Measurements on Sb2O3 (Pccn) find a volume of 16.50 Å³/atom (diffraction). Within DFT-PBEsol, Sb2O3 (antimony sesquioxide) in Pccn is found to have an atomic volume of 16 Å3/atom.

Within DFT-PBEsol, Ge3 Si5 in Pmm2 (biaxially strained by +3% in the (001) plane) is found to have an atomic volume of 22 Å3/atom.

Within DFT (LDA), As1 Ba3 N1 in Pm-3m is found to have an atomic volume of 30 Å3/atom.

When AlN (P63mc) is measured, the volume is 10.43 Å³/atom (diffraction). AlN (aluminium nitride) in P6_3/mmc was studied in PBE+D3, where its atomic volume equals 9 Å3/atom.

Sr2ZrRuO6 in I4/m was studied in DFT-PBEsol, where its atomic volume equals 13 Å3/atom.

HfZrO4 (hafnium zirconate) in Pmmn was studied in MACE-MPA-0+D3(BJ) (machine-learned potential), where its atomic volume equals 11 Å3/atom.

Hf3 Pd2 Si3 in Cmcm was studied in DFT-PBE, where its atomic volume equals 17 Å3/atom.

Within GFN1-xTB (tight binding), Ge1 Si1 in R3m (biaxially strained by +0.8% in the (0001) plane) is found to have an atomic volume of 23 Å3/atom.

Co3 Ni2 Si10 in Immm ([100] axis strained uniaxially by +2.4%) was studied in GFN1-xTB (tight binding), where its atomic volume equals 14 Å3/atom.

Within BLYP, Cd1 Mo1 O6 Si1 in P312 ([1-100] axis strained uniaxially by +2.4%) is found to have an atomic volume of 12 Å3/atom.

Within r2SCAN+D4+SOC, Ag1 Ga1 S1 Se1 in P-6m2 is found to have an atomic volume of 24 Å3/atom.

Within DFT-r2SCAN, Ga4Br7 in R-3m (-0.75% biaxial strain in the (0001) plane) is found to have an atomic volume of 32 Å3/atom.

Within MACE-MPA-0 (machine-learned potential), Ba1 O9 Sr2 Zr3 in P-3m1 is found to have an atomic volume of 15 Å3/atom.

Within PET-OMat-S (machine-learned potential), Ge2 Si2 Ti3 W1 in Pm is found to have an atomic volume of 16 Å3/atom.

As measured, In2O3 (R-3c) has a volume of 12.61 Å³/atom (diffraction). Within optB88-vdW, corundum-type diindium trioxide in R-3c is found to have an atomic volume of 13 Å3/atom.

In experiments on SnO2 (P42/mnm), the volume is 11.92 Å³/atom (diffraction). SnO2 (tin(IV) oxide) in C2 was studied in PET-OMAD-S (machine-learned potential), where its atomic volume equals 27 Å3/atom.

Within DFT-PBE, Al5 As2 P3 in R3m ([0001] axis strained uniaxially by +1%) is found to have an atomic volume of 22 Å3/atom.

Experiment gives unstrained WN (P-6m2) a volume of 10.23 Å³/atom (diffraction). δ-tungsten mononitride (biaxially strained by +1% in the (0001) plane) was studied in PET-MAD-S 1.6 (machine-learned potential), where its atomic volume equals 10 Å3/atom.

Within DFT-PBEsol, CrNbN2 in P4/mmm is found to have an atomic volume of 10 Å3/atom.

Ge1 O4 Si1 in Cmmm was studied in PBEsol+U, where its atomic volume equals 9 Å3/atom.

Within MACE-MPA-0 (machine-learned potential), Cd1 Ga2 O6 Sn1 in P-6m2 (pressure: 9 GPa) is found to have an atomic volume of 12 Å3/atom.

Within AM05, NaBiS2 (sodium bismuth disulfide) in P4/mmm is found to have an atomic volume of 23 Å3/atom.

Within MACE-MPA-0 (machine-learned potential), SrMgVO4 in I4mm (at 10 GPa) is found to have an atomic volume of 12 Å3/atom.

Within r2SCAN+D3(BJ), Cu1 O2 Sn1 in P4mm (biaxially strained by -3.6% in the (001) plane) is found to have an atomic volume of 15 Å3/atom.